Computed values

| Formula | Space group | System | Method | Remark | Calculated band gap [eV] | expt. |
|---|---|---|---|---|---|---|
| yttrium hafnium nitride YHfN2 | #166 | - | HSE06 | - | 0.00 | - |
| RuWO4 | I41md | - | vdW-DF-cx | doubtful: the gap is so narrow that the bands may be crossed or inverted | 0.07 | - |
| chalcopyrite CdSiAs2 | - | biaxial ε∥ = -0.75%, (100) plane | PBEsol | - | 0.62 | unstrained CdSiAs2 (chalcopyrite, I-42d): band gap 1.55 eV (298 K, direct) |
| hafnium zirconium nickel silicide Hf2ZrNi4Si4 | #71 | - | optB86b-vdW | - | 0.00 | - |
| indium aluminum antimonide In6AlSb7 | #160 | - | PBEsol+D3 | - | 0.00 | - |
| Ta2SnS4Se2 | #156 | +2.4% biaxial strain parallel to (0001), zero out-of-plane strain | vdW-DF-cx | - | 0.00 | - |
| CdZnSSe | #186 | - | TASK | - | 2.68 | Cd0.5Zn0.5S0.5Se0.5 (wurtzite, P63mc): band gap 2.45 eV (film, 300 K, optical transmission) |
| Ga4Al4Se7S | #156 | biaxial ε∥ = +3%, (0001) plane | LDA | - | 0.30 | - |
| NaBrF2 | #166 | -3.6% biaxial strain parallel to (0001), zero out-of-plane strain | DD-RSH-CAM | - | 5.65 | - |
| lanthanum gallium oxide LaGaO3 | #221 | - | HSE06 | - | 4.75 | LaGaO3 (orthorhombic perovskite, Pnma): band gap 4.4 eV |
| FeCoNi2 intermetallic | #44 | - | PBEsol | - | 0.00 | - |
| Al2Se5 | C2/m | at 4.5 GPa | r2SCAN+D3(BJ) | - | 1.61 | - |
| ordered Si2.5Sn1.5C | #8 | P = 10 GPa | r²SCAN | - | 0.00 | - |
| W2Ir3Zn intermetallic | #123 | - | LDA | - | 0.00 | - |
| ordered Ge0.125Si0.875 | #115 | - | PBE0@PBE | - | 1.66 | - |
| calcium manganese sulfide Ca2MnS3 | #12 | P = 6 GPa | HSE06 | - | 2.44 | - |
| strontium tin sulfide Sr3SnS | #221 | - | AM05 | - | 0.00 | - |
| ZnN6 | C2 | +2.4% biaxial strain in the (010) plane, other dimensions held | HSE06 | - | 5.16 | - |
| Ba3GeO | Pnma | +1.2% shear strain between [001] and [100] | PBEsol | - | 0.21 | unstrained Ba3GeO (orthorhombic inverse perovskite, Pnma): band gap 0.58 eV (ceramic, 300 K, diffuse reflectance) |
| SnSiTe3 | #162 | - | rev-vdW-DF2 | - | 0.00 | - |
| scandium chromium germanide ScCr2Ge2 | #139 | biaxial ε∥ = -0.5%, (001) plane | HSEsol | - | 0.00 | - |
| lanthanum ruthenium lead silicide La2Ru2PbSi | #99 | - | optB88-vdW | - | 0.00 | - |
| MgSn5Se6 | C2/m | +3.6% shear strain between [100] and [010] | HSE06 | - | 0.39 | - |
| YAl3B2N6 | #156 | P = 10 GPa | PBE0 | - | 3.40 | - |